Simulation summary

When 3R-molybdenum disulfide in No. 160 (+2% uniaxial deformation along [1-100]) is calculated with HSE06+D3, the mean transverse strain is -0.428 %.
We ran PET-MAD-S 1.6+D3(BJ) (machine-learned potential) on MgRb2CsBr5 in No. 71 (remark: without LO-TO splitting) and found that its highest zone-center phonon is 242 cm⁻¹.
When Pt2ScMgSr in No. 22 is calculated with HSE, the density of states within about 0.4 eV of the Fermi level is 0.403 states/eV per atom.
We ran HSE on gallium nitride in No. 136 and found that its calculated smallest direct gap is 3.194 eV. When GaN (wurtzite, P63mc) is measured, the band gap is 3.4 eV (optical).
We ran MACE-MPA-0+D3(BJ) (machine-learned potential) on wolframite-type gallium tantalate (biaxially strained by -1.2% in the (001) plane) and found that its lowest optical phonon at the zone centre (negative if imaginary) is 112.6 cm⁻¹.
When AgNa4Cl5 in No. 166 is calculated with SevenNet-l3i5 (machine-learned potential), the formation energy is -1.57 eV per atom.
We ran DFT-LDA on GeSiC in No. 156 (-2% uniaxial deformation along [0001]) and found that its density of states within about 0.2 eV of the Fermi level is 0.183 states/eV per atom.
When ZnLiRbSe2 in No. 119 is calculated with SCAN0, the calculated band gap is 3.90 eV.
When Y3Sc2Ga2N7 in I4/mmm is calculated with SevenNet-l3i5 (machine-learned potential), the volume is 12.8 Å³ per atom.
When GaPOSe3 in P1 is calculated with HSE, the calculated band gap is 3.06 eV.
When PbAgCsF6 in No. 149 is calculated with GGA-PBEsol (remark: without LO-TO splitting), the highest zone-center phonon is 463 cm⁻¹.
We ran GGA-PBEsol on Mg3Zr2 in R-3m and found that its formation energy is 0.03 eV per atom.
We ran rMS-RPBEl on Al3WTa2 in No. 166 and found that its volume is 16.1 Å³ per atom.
We ran AM05 on GaCu2CaSi in No. 107 and found that its density of states within about 0.2 eV of the Fermi level is 0.401 states/eV per atom.
When InGa2P2As in I-4m2 (at 2 GPa) is calculated with GFN1-xTB (tight binding), the lowest optical phonon at the zone centre (negative if imaginary) is 58.60 cm⁻¹.
When Al3Zr5HfN3 in No. 8 is calculated with GGA-PBEsol, the density of states within about 0.4 eV of the Fermi level is 0.394 states/eV per atom, the shear modulus (Hill average) is 102.8 GPa, the Young's modulus (Hill average) is 251.3 GPa, the Poisson's ratio (Hill average) is 0.223, the longitudinal speed of sound in a polycrystal is 6.626 km/s and the transverse speed of sound in a polycrystal is 3.958 km/s.
We ran HSEsol on NbTi3C2 in Pm and found that its volume is 13.0 Å³ per atom.
We ran HSE on Co2BaSb2 in No. 139 (in the unit cell of BaRh2Sb2) and found that its magnetic moment is 0.93 μB per atom.
When TaMoRu4Rh2 in P4/mmm is calculated with r²SCAN, the resistivity from phonons at 300 K (in the basal plane) is 15.56 μΩ cm, the resistivity from phonons at 300 K (along c) is 15.09 μΩ cm, the electron-phonon coupling constant λ is 0.557 and the electrons' mean free path at 300 K is 6.393 nm.
We ran HSE on HfSiC2 in No. 26 (biaxially strained by -1.2% in the (001) plane) and found that its volume is 12.5 Å³ per atom.
When Pd2MgCaSi2 in No. 164 is calculated with GGA-PBEsol, the calculated band gap is 0.00 eV.
When Ba2PbGe in C2 is calculated with HSE, the calculated band gap is 0.00 eV.
When InAl3P3Bi in No. 156 is calculated with r²SCAN (remark: doubtful: the gap is so narrow that the bands may be crossed or inverted), the calculated smallest direct gap is 0.096 eV.
When V3WSi2C2 in P3m1 (on the lattice of V3WAl2C2) is calculated with GGA-PBEsol, the resistivity from phonons at 300 K (in the basal plane) is 36.85 μΩ cm, the electron-phonon coupling constant λ is 0.791 and the electrons' mean free path at 300 K is 2.203 nm.
We ran GGA-PBEsol on In4AlAs5 in I-4m2 (on the lattice of In4AlP5) (remark: doubtful) and found that its static dielectric constant is 14.3.
We ran EAM (force field) on Al4CuTi in No. 156 (remark: without LO-TO splitting) and found that its highest zone-center phonon is 297 cm⁻¹.
We ran LAK on Ta3FeRh2 in P4/mmm (on the lattice of Hf3FeRh2) and found that its magnetic moment is 0.04 μB per atom.
We ran PET-OMAD-S (machine-learned potential) on Zn4BeSe5 in No. 160 (remark: without LO-TO splitting) and found that its highest zone-center phonon is 519 cm⁻¹.
We ran PBEsol0 on antiperovskite Mg3NBi and found that its calculated smallest direct gap is 2.115 eV.
We ran GGA-PBEsol on SiS2 in Cc and found that its calculated band gap is 2.67 eV.
We ran GGA-PBEsol on SrBi2O6 in P-31m (remark: without LO-TO splitting) and found that its highest zone-center phonon is 560 cm⁻¹.
We ran r2SCAN+D4 on CdHg4Zn3S8 in P3m1 and found that its electron effective mass is 0.10 electron masses.